Simulation summary

## Zr<sub>4</sub>PdAu in No. 123
DFT (r2SCAN) results
ΔE<sub>f</sub>: -0.48 eV per atom

## SO<sub>2</sub> in No. 4
CHGNet 0.3.0+D3(BJ) (machine-learned potential) results
remark: without LO-TO splitting
highest-frequency Γ mode without LO–TO splitting: 1191 cm⁻¹
measured: SO2 (Aea2): highest zone-centre phonon = 1322 cm⁻¹ (infrared absorption)

## K4SeSO6 in P3m1
OFR2 results
remark: doubtful
harmonic mean of the directional hole effective masses: 5.263 m₀

## zinc blende AlN
revM06 results
computed band gap: 6.36 eV
measured: band gap = 5.34 eV (zinc blende, indirect)

## AcAlTe₂ in #11
DFT-PBEsol results
mean atomic volume: 30.1 Å³/atom

## Mg<sub>2</sub>ZnO<sub>3</sub> in No. 139, +1.2% uniaxial strain along [110]
PET-MAD-S 1.6 (machine-learned potential) results
mean atomic volume: 9.5 Å³/atom

## TiRu<sub>2</sub>Ge in No. 225
DFT (r2SCAN) results
isotropic aggregate V<sub>P</sub>: 6.622 km/s
shear sound speed (polycrystalline): 3.686 km/s
θ<sub>D</sub> from elastic constants: 509.4 K
measured: Debye temperature = 487 K (polycrystal, calorimetric, low-temperature heat capacity)

## MgBe<sub>3</sub>O<sub>4</sub> in No. 186
DFT (r2SCAN) results
harmonic mean of the directional hole effective masses: 1.408 m₀
highest Γ-point phonon frequency of the simulation cell: 847.4 cm⁻¹
formation energy referenced to the P63mc phases of BeO and MgO: 74.73 meV per atom

## ordered CaSe<sub>0.5</sub>Te<sub>0.5</sub> in No. 160
DFT (r2SCAN) results
ρ: 3.012 g cm⁻³
mean nearest-neighbour (NN) spacing: 2.898 angstrom
lattice parameter along the a axis: 4.797 angstrom
c lattice constant: 23.80 angstrom
mean bond length between the Ca site and its 4 nearest neighbours: 2.954 angstrom

## LaTiSiGe<sub>2</sub> in No. 119
DFT (LDA) results
D(E) averaged from about 0.2 eV below to about 0.2 eV above E<sub>F</sub>: 0.744 states/eV per atom

## YTiGe in No. 129
hybrid DFT (HSE06) results
ΔE<sub>f</sub>: -0.79 eV per atom

## double perovskite Ba<sub>2</sub>MgTeO<sub>6</sub>
PET-OMAD-S (machine-learned potential) results
G<sub>H</sub>: 76.99 GPa
Young's modulus E in the Hill approximation: 190.3 GPa
C<sub>11</sub>: 201.8 GPa
C<sub>12</sub>: 79.00 GPa
C<sub>44</sub>: 89.58 GPa
ν<sub>H</sub>: 0.236

## Tl<sub>2</sub>PdHgF<sub>6</sub> in No. 12
DFT-PBEsol results
remark: without LO-TO splitting
highest-frequency Γ mode without LO–TO splitting: 501 cm⁻¹

## TaHfW<sub>4</sub>Mo<sub>2</sub> in No. 115
DFT (r2SCAN) results
resistivity ρ at 300 K: 5.5 μΩ cm

## Ca<sub>2</sub>Hf<sub>3</sub>O<sub>8</sub> in No. 12, +2.25% shear strain between [100] and [010]
DFT (LDA) results
strain-induced change in total energy: 0.746 meV per atom
shear component of the stress tensor: 0.790 GPa

## LuSi2NbO8 in I-4
DFT (LDA) results
computed band gap: 2.66 eV

## Nb<sub>2</sub>Ru in No. 164, at 2 GPa
HISS results
computed band gap: 0.00 eV

## LaYInGa in No. 99
DFT-PBEsol results
computed band gap: 0.00 eV

## CdCuAg4 in C2/m
HISS results
D(E) averaged from about 0.2 eV below to about 0.2 eV above E<sub>F</sub>: 0.228 states/eV per atom

## HfPd<sub>2</sub>Al in No. 194
PBEsol+DMFT results
maximum dynamically screened moment of a d shell in the paramagnetic state: 0.000 μ_B
instantaneous d-shell moment (maximum over sites): 0.782 μ_B
quasiparticle mass enhancement 1/Z: 1.006

## La4Ti2MgZnN2 in I4/mmm
hybrid DFT (HSE06) results
net magnetization: 0.31 μB/atom

## CsPSSe<sub>2</sub> in No. 71, +1.6% uniaxial strain along [100]
hybrid DFT (HSE06) results
computed band gap: 2.45 eV

## Ga<sub>8</sub>P<sub>4</sub>As<sub>3</sub>Sb in No. 156
DFT (r2SCAN) results
mean atomic volume: 22.2 Å³/atom

## Zr2VIn3 in R-3m, on the lattice of Zr2VAl3
DFT (r2SCAN) results
net magnetization: 0.23 μB/atom